Formula	Space group	Case	Theory	Remark	Result	observed
orthorhombic MgGe<sub>6</sub>	Cmcm	-	HSE06 hybrid DFT	doubtful: it relaxed to a cell whose proportions differ from the given one's by over 8%	formation energy 0.2 eV per atom	-
monoclinic C<sub>8</sub>H<sub>5</sub>NiS<sub>5</sub>	P2<sub>1</sub>	at a pressure of 3 GPa	r2SCAN+rVV10	-	largest spin moment on one atom 0.452 μB	-
monoclinic Se<sub>2</sub>S	P2<sub>1</sub>	at a pressure of 4 GPa	rev-vdW-DF2	doubtful	electron effective mass 0.25 electron masses	-
CaRuPb2O6	R-3	-	PBEsol+DMFT	-	calculated band gap 0.0 eV	-
monoclinic C<sub>7</sub>H<sub>5</sub>IO<sub>2</sub>	P2<sub>1</sub>	at a pressure of 4.5 GPa	r2SCAN+D3(BJ)	-	change in volume -17.14 %	-
Ir2NiCu2Al5	Cm	-	vdW-DF2	-	calculated band gap 0.0 eV	-
orthorhombic LaZn<sub>2</sub>GaAl	Imm2	at a pressure of 4 GPa	r2SCAN meta-GGA	-	density of states within about 0.2 eV of the Fermi level 0.273 states/eV per atom	-
tetragonal BaMg<sub>2</sub>LaFe	P4/mmm	-	PBEsol+SOC	-	density of states within about 0.2 eV of the Fermi level 0.924 states/eV per atom	-
tetragonal Sr<sub>4</sub>ZnCdPb<sub>4</sub>O<sub>2</sub>S<sub>12</sub>	P-4	-	HSE12s	without LO-TO splitting	highest zone-center phonon 562 cm⁻¹	-
L12 TiPd<sub>3</sub>	-	biaxial ε<sub>∥</sub> = -1.2%, (111) plane	r2SCAN meta-GGA	-	lattice constant a 3.872 Å; density 10.50 g/cm³; mean distance to the nearest neighbour 2.720 Å; shortest distance from Pd to its first shell of neighbours 2.720 Å; longest distance from Pd to its first shell of neighbours 2.757 Å; strain normal to the (111) plane 0.812 %	unstrained TiPd3 (Pm-3m): a = 3.82 Å (diffraction)
La12Zn3Al	P4/mmm	-	DFT (PBEsol)	-	lowest optical phonon at the zone centre (negative if imaginary) -44.90 cm⁻¹	-
monoclinic Mo<sub>5</sub>Cu<sub>2</sub>	C2/m	-	DFT (PBEsol)	without LO-TO splitting	highest zone-center phonon 254 cm⁻¹	-
BeZn4Se5	I-4	on the lattice of BeCd4Se5	TASK	-	calculated smallest direct gap 2.489 eV	-
cubic Laves phase uranium dialuminide	-	[001] axis strained uniaxially by +3%	HSE06 hybrid DFT	-	magnetic moment 1.1 μB per atom	-
monoclinic Ba<sub>2</sub>YZrO<sub>6</sub>	C2/m	biaxial ε<sub>∥</sub> = +2.25%, (010) plane	r2SCAN meta-GGA	-	reflectance at 589 nm 6.279 %; refractive index at 589 nm 1.666; extinction coefficient at 589 nm 0.052; refractive index at 193 nm 2.615; extinction coefficient at 193 nm 0.912	-
hexagonal dilithium peroxide	P6<sub>3</sub>/mmc	biaxial ε<sub>∥</sub> = -1.5%, (10-10) plane	GW (G0W0@HSE06)	-	calculated band gap 6.8 eV	unstrained LiO (P63/mmc): optical gap = 3.0 eV (powder, 295 K, UV/Vis diffuse reflectance)